First-principles data

compound, space group, case, method, remark, result, experiment
SnIn4Sb2Se, "Fmm2, No. 42", -, PET-OMAD-S (machine-learned potential), -, average volume per atom 33 Å3/atom, -
HgPd7, "Fm-3m, No. 225", -, PET-MAD-S 1.6 (machine-learned potential), -, bulk elastic modulus 159 GPa, -
BiScS3, "P-1, No. 2", P-1 order with 58% unlike pairs, DFT-r2SCAN, -, average volume per atom 25 Å3/atom, -
Ta2HgO6, "P42/mnm, No. 136", -, DFT-HSE06, -, calculated Eg (direct) 3.962 eV, -
AlHf3, "Pm-3n, No. 223", -, rMGGAC, -, density of electronic states g(E) within roughly 0.2 eV on either side of the Fermi level 0.905 states/eV per atom, -
W6MoTa, "Cmmm, No. 65", -, DFT (LDA), doubtful, density of electronic states g(E) within roughly 0.2 eV on either side of the Fermi level 0.413 states/eV per atom, -
TiCs2F2I4, "C2/m, No. 12", -, DFT-r2SCAN, -, calculated Eg (direct) 1.141 eV, -
Sn2Au2YCa, "P-3m1, No. 164", on the lattice of CaYCu2Sn2, DFT-r2SCAN, -, density of electronic states g(E) within roughly 0.2 eV on either side of the Fermi level 0.477 states/eV per atom, -
C18H4Br4N4S4, "P-1, No. 2", -, HSE06+D3(BJ), doubtful, harmonic mean of the directional hole effective masses 1.663 m0, -
Zn2MoO4, C2/c, -, DFT-HSE06, -, calculated Eg 1.5 eV, -
RuTi2Ge2, "P4/mbm, No. 127", -, HSE12, -, average volume per atom 15 Å3/atom, -
CaAgBi, P4/nmm, -, DFT-PBEsol, -, average volume per atom 26 Å3/atom, -
antimony tribromide (SbBr3), "P-31m, No. 162", -, r2SCAN+rVV10, -, VRH shear modulus G 6.51 GPa; Hill Young's modulus EH 16.68 GPa; elastic stiffness c11 29.41 GPa; elastic stiffness c12 11.52 GPa; elastic stiffness c13 4.61 GPa, -
Cd2Pb2SSe3, P3m1, -, WC, -, average volume per atom 31 Å3/atom, -
PdOsSc2, "P4/mmm, No. 123", -, DFT-r2SCAN, -, density of electronic states g(E) within roughly 0.2 eV on either side of the Fermi level 0.280 states/eV per atom; VRH shear modulus G 65.58 GPa; Hill Young's modulus EH 170.8 GPa; elastic stiffness c11 254.2 GPa; elastic stiffness c12 92.97 GPa; elastic stiffness c13 97.55 GPa, -
Ca2HfS4, Pbam, -, DFT-r2SCAN, -, electron effective mass m* 0.58 m0, -
Hg2SnSTe2, "P3m1, No. 156", -, DFT-r2SCAN, -, bulk elastic modulus 34 GPa, -
RhPt3, Pm-3m, -1.2% biaxial strain in the (001) plane, LAK, -, calculated Eg 0.0 eV, -
YInHf2O7, Imma, -, DFT-PBEsol, doubtful: two programs disagree under PBEsol, harmonic mean of the directional hole effective masses 0.727 m0, -
Ca3CuN2O, P4/mmm, +3% uniaxial strain along [001], r2SCAN+D3(BJ), -, density of electronic states g(E) within roughly 0.2 eV on either side of the Fermi level 0.534 states/eV per atom; strain energy per atom 8.552 meV/atom; uniaxial stress σ (positive in tension) 5.946 GPa, -
SrCdPBr, "R3m, No. 160", -, PET-OMat-S (machine-learned potential), -, average volume per atom 31 Å3/atom, -
cadmium indate (CdIn2O4), "P-42m, No. 111", -, DFT-PBEsol, -, calculated Eg 0.7 eV, -
NaCl-type indium monoselenide, -, at 1.5 GPa, PET-MAD-S 1.6 (machine-learned potential), -, bulk elastic modulus 59 GPa, "InSe (rock-salt, Fm-3m): bulk modulus 51.2 GPa (high-pressure phase, extrapolated to zero pressure, powder XRD)"
AsS2, "P-3m1, No. 164", -, HSE12s, -, density of electronic states g(E) within roughly 0.2 eV on either side of the Fermi level 0.366 states/eV per atom, -
Zn3Pt12Cr, "P4/mmm, No. 123", -1.5% biaxial strain in the (001) plane, WC, -, density of electronic states g(E) within roughly 0.4 eV on either side of the Fermi level 0.836 states/eV per atom; spin polarization near the Fermi level 15.91 %; largest local spin magnetic moment μ_spin 2.654 μB, -
germanium tetrafluoride (GeF4), "C2/c, No. 15", +2% biaxial strain in the (010) plane, r2SCAN+D3(BJ), -, average volume per atom 14 Å3/atom, unstrained GeF4 (I-43m): volume 16.50 Å³/atom (diffraction)
Ir3RuO8, Immm, -, MACE-MPA-0 (machine-learned potential), -, average volume per atom 11 Å3/atom, -
Mo2Ba2NO5, "P4/mmm, No. 123", -, DFT-PBEsol, -, average volume per atom 13 Å3/atom, -
InNi2PdSb, "P3m1, No. 156", -, MACE-MPA-0 (machine-learned potential), -, bulk elastic modulus 111 GPa, -
Ag3PSe4, "Pmn21, No. 31", -0.8% biaxial strain in the (100) plane, DFT-HSE06, doubtful: this method may have relaxed the cell to another structure than the given one, calculated Eg (direct) 1.409 eV; strain energy per atom 0.850 meV/atom; average in-plane stress (tensile positive) -0.548 GPa, -
Bi2GeN2O2, P-3m1, -, evGW0@r2SCAN, -, calculated Eg (direct) 1.975 eV; median photon energy of the optical transitions 5.371 eV, -
LiYO2, P4/nmm, on the lattice of LiBiO2, HSE06+D3, -, strong-absorption onset (α = 10 μm⁻¹) 6.268 eV; optical reflectance for 589 nm light 8.458 %; n at 589 nm 1.820; imaginary refractive index (589 nm) 0.000; n at 193 nm 2.303; imaginary refractive index (193 nm) 0.194, -